Computed values

Mn8Co10NiPd (space group No. 139), (001) in-plane biaxial strain of -1.2% by DFT-PBEsol -> V/N 11.1 Å³/atom
Cs2AgBiBr6 (space group Fm-3m), +2.4% biaxial strain in the (001) plane by SCAN -> V/N 37.1 Å³/atom
ordered PdNiGe0.5Si0.5 (space group No. 99) by DFT-PBEsol -> V/N 12.9 Å³/atom
ordered Bi2Te2Se0.5S0.5 (space group No. 10), -1.5% [010] uniaxial strain by PET-OMat-S+D3(BJ) (machine-learned potential) -> V/N 31.0 Å³/atom
BiSbSi2O7 (space group C2) by DFT-PBEsol -> V/N 13.6 Å³/atom
MnFe2PtNi2 (space group No. 99), (001) in-plane biaxial strain of +1% by MACE-MPA-0 (machine-learned potential) -> V/N 12.8 Å³/atom
LaTeO (space group No. 64), (001) in-plane biaxial strain of +0.5% by DFT-PBEsol -> V/N 23.0 Å³/atom
Y2Pt3Pd3 (space group Pmmm), +3% biaxial strain in the (001) plane by SevenNet-0 (machine-learned potential) -> V/N 18.0 Å³/atom
YCuAlGa (space group No. 36) by PET-OMat-S (machine-learned potential) -> V/N 18.0 Å³/atom
ordered Zn0.5Cd0.5InF3 (space group No. 123), 3 GPa by vdW-DF-cx -> V/N 15.0 Å³/atom
C3H3IN2O3 (space group No. 11), 4.5 GPa by r²SCAN+D3(BJ) -> V/N 10.4 Å³/atom
Zr3NbGa2C2 (space group No. 164) by DFT-r2SCAN -> V/N 16.3 Å³/atom
Nb (niobium metal), (110) in-plane biaxial strain of +1.6% by DFT-r2SCAN -> V/N 18.1 Å³/atom; vs measured: unstrained Nb (Im-3m): volume = 17.98 Å³/atom (diffraction)
BaZrN2 (space group No. 166), (10-10) in-plane biaxial strain of +0.8% by DFT-PBEsol -> V/N 15.7 Å³/atom
Zr3NbMg2C2 (space group No. 187) by DFT-r2SCAN -> V/N 18.3 Å³/atom
Ti6C (space group No. 162) by HISS -> V/N 15.5 Å³/atom